First-principles data

Task: estimate the HSE06+D3 result for CsCl-type RuTi.
Answer: formation energy from the elements -1.04 eV/atom
In experiments on it, the formation enthalpy is -154 kJ/mol (by calorimetry).

Task: estimate the HSE06+D3 result for demicheleite-(I) (BiSI) (space group No. 62).
Answer: computed Eg (direct) 2.45 eV
When it is measured, the smallest direct gap is 1.63 eV (room-temperature photoluminescence peak).